Calculated properties

Ti<sub>2</sub>LaKO<sub>6</sub> [Pmm2] was studied in PET-MAD-S 1.6 (machine-learned potential), where its volume equals 11.9 Å³ per atom.

cubic LaAlO3 [Pm-3m] was studied in r²SCAN, where its volume equals 10.8 Å³ per atom. In experiments on LaAlO3 (Pm-3m), the volume is 11.11 Å³/atom (diffraction).

Within GFN1-xTB (tight binding), Ga<sub>2</sub>InN<sub>3</sub> [Cm] ((100) in-plane biaxial strain of -2%) is found to have a volume of 13.9 Å³ per atom.

trigonal Se ((0001) in-plane biaxial strain of +0.5%) was studied in PBE+D3(BJ) (remark: doubtful: it relaxed to a cell whose proportions differ from the given one's by over 8%), where its volume equals 24.6 Å³ per atom. As measured, unstrained Se (P3121) has a volume of 26.10 Å³/atom (diffraction).